[mTASK] Ga5Al3Se7S [#156], 2 GPa: electron effective mass = 0.66 m_e
[r2SCAN] LaY4In5 [#123]: lattice constant a = 3.790 Å, lattice constant c = 19.04 Å, density = 6.490 g/cm³, mean distance to the nearest neighbour = 3.269 Å
[r2SCAN] BaNbAs2 [#166], constrained to the BaNbP2 lattice: mean distance to the nearest neighbour = 2.739 Å, mean distance from the As site to its 3 nearest neighbours = 2.623 Å
[r2SCAN] MnSi6 [Cmcm]: volume = 13 Å³/atom
[SevenNet-l3i5 (machine-learned potential)] BaIrRhO6 [#162]: shear modulus (Hill average) = 29.25 GPa, Young's modulus (Hill average) = 77.76 GPa, elastic constant C11 = 149.7 GPa, elastic constant C12 = 84.86 GPa, elastic constant C13 = 45.76 GPa, elastic constant C33 = 83.00 GPa
[HSE06] In3GaAs3P [#8]: calculated smallest direct gap = 0.781 eV, median energy of the optical transitions = 4.376 eV
[HSEsol] HfTi2Zn3 [P4/mmm]: calculated band gap = 0.0 eV
[r2SCAN] Ca3CdNb2O9 [#164]: calculated smallest direct gap = 3.397 eV
[PBEsol] α-zinc pyrovanadate [#15] (remark: doubtful: it includes the strain energy of another functional's geometry): formation energy = -2.2 eV/atom
[LDA] YScGa2O6 [#147] (remark: doubtful: it includes the strain energy of another functional's geometry): formation energy = -3.1 eV/atom
[PBEsol] CoPd5Si3 [#119]: lowest optical phonon at the zone centre (negative if imaginary) = 86.09 cm⁻¹
[LDA] gallium orthoniobate (GaNbO4) [#12], ε_[100] = +1.5%, uniaxial: calculated smallest direct gap = 3.922 eV
[PBEsol] MgSn3C [#221]: density of states within about 0.2 eV of the Fermi level = 0.604 states/eV per atom
[HSE06] silver orthothiophosphate (Ag3PS4) [#121], -1% equibiaxial strain in (001): calculated band gap = 2.2 eV [measured: unstrained Ag3PS4 (Pmn21): optical gap = 2.43 eV (at room temperature, by diffuse reflectance)]
[PBEsol] NbV5 [#65], -0.5% equibiaxial strain in (001): volume = 14 Å³/atom
[r2SCAN] Zn3PbCd6S2Te8 [#1]: calculated smallest direct gap = 1.179 eV
[r2SCAN] CdSiN2 [#122], +1.2% equibiaxial strain in (001) (remark: doubtful): hole mass (harmonic mean over directions) = 1.058 m_e
[HSE06] Ni4BPb [#123]: formation energy = 0.0 eV/atom
[PBEsol] MnPt7 [I4/mmm], +0.75% uniaxial strain along [001] (remark: doubtful: the k-mesh, or the interpolation on it, may be too coarse): lattice constant a = 5.517 Å, lattice constant c = 7.802 Å, mean distance to the nearest neighbour = 2.758 Å, shortest distance from Mn to its first shell of neighbours = 2.758 Å, longest distance from Mn to its first shell of neighbours = 2.758 Å
[GW (G0W0@r2SCAN)] ordered GeSe0.75Te0.25 [#6], ε_[010] = -1.6%, uniaxial: calculated band gap = 1.0 eV
[HSE06] Zr4Au4AlGa3 [#215], ε_[001] = +1%, uniaxial: onset of strong absorption (10 per μm) = 1.291 eV, reflectance at 589 nm = 46.39 %, refractive index at 589 nm = 4.907, extinction coefficient at 589 nm = 1.312, refractive index at 193 nm = 1.520, extinction coefficient at 193 nm = 2.032
[PBEsol] MgVO3 [#63], +0.8% equibiaxial strain in (100) (remark: doubtful): electron effective mass = 2.28 m_e
[LDA] PbSnS2 [#38], +0.5% equibiaxial strain in (001): electron effective mass = 0.20 m_e
[LDA] NpSi2 [C2/c], +3% biaxial strain in the (001) plane: density of states within about 0.4 eV of the Fermi level = 2.007 states/eV per atom